Computed values

Crystal & Space group & System & Method & Remark & Result & experiment \\
\hline
LaPd₂Si (lanthanum palladium silicide) & R3̄m, No. 166 & - & PET-OMAD-S (machine-learned potential) & - & shear modulus (Hill average) 21.14 GPa; Young's modulus (Hill average) 59.17 GPa; elastic constant C11 155.3 GPa; elastic constant C12 81.81 GPa; elastic constant C13 73.75 GPa; elastic constant C33 124.1 GPa & - \\
CsScS₂ (cesium scandium sulfide) & P6₃/mmc, No. 194 & - & MACE-MPA-0+D3(BJ) (machine-learned potential) & without LO-TO splitting & top optical phonon 376 cm-1 & - \\
Al₄GaAs₄Sb & I4̄m2, No. 119 & - & GFN1-xTB (tight binding) & without LO-TO splitting & top optical phonon 379 cm-1 & - \\
Cs₂Mg₂SbBi & P4mm, No. 99 & - & HSE06 & - & calculated smallest direct gap 1.308 eV; hole mass (harmonic mean over directions) 0.477 m_e & - \\
Na2ScBiS4 & P2/m & - & r2SCAN & without LO-TO splitting & top optical phonon 291 cm-1 & - \\
In₆P₃AsSb₂ & P3m1, No. 156 & - & PBEsol & - & energy of formation -0.12 eV/atom & - \\
Mo-Co-Al compound MoCoAl₅ & P4/mmm, No. 123 & - & PBEsol & - & lowest optical phonon at the zone centre (negative if imaginary) 157.3 cm⁻¹ & - \\
Heusler GaCo₂Ta & - & (001) biaxial strain, ε = -1.2% & v2-sregTM & - & net moment 0.50 μB/atom & - \\
Ta-Ag-Sn compound Ta₆AgSn & Pm3̄, No. 200 & - & r2SCAN & - & volume 18.1 Å³/atom & - \\
Ag₃ScIn₂Te₆ (silver scandium indium telluride) & C2, No. 5 & - & HSE06 & - & mean electron mass 0.27 m_e & - \\
defect chalcopyrite CdAl2S4 & I-4 & - & DD-r2SCANH & - & calculated smallest direct gap 4.801 eV & optical gap = 3.94 eV (assuming a direct transition, at 85 K, from optical transmittance and reflectance, on a single crystal) \\
Zr-Pd-Al compound Zr₂PdAl₃ & R3̄m, No. 166 & - & RPA@r2SCAN & - & energy of formation -0.72 eV/atom & - \\